FeAlO3 (Pna21): calculated and measured properties

### Volume
| source | value | notes |
|---|---|---|
| r2SCAN | 9.82 Å³/atom | calculated |
| r2SCAN+U | 9.89 Å³/atom | calculated |
| measured | 9.82 Å³/atom | 30 K, diffraction |

### Net moment
| source | value | notes |
|---|---|---|
| r2SCAN+U | 0 μB/atom | calculated |
| r2SCAN | 0 μB/atom | calculated |
| measured | 0.08 μB | saturation moment per atom, orthorhombic, powder, approximate, spontaneous magnetization per Fe |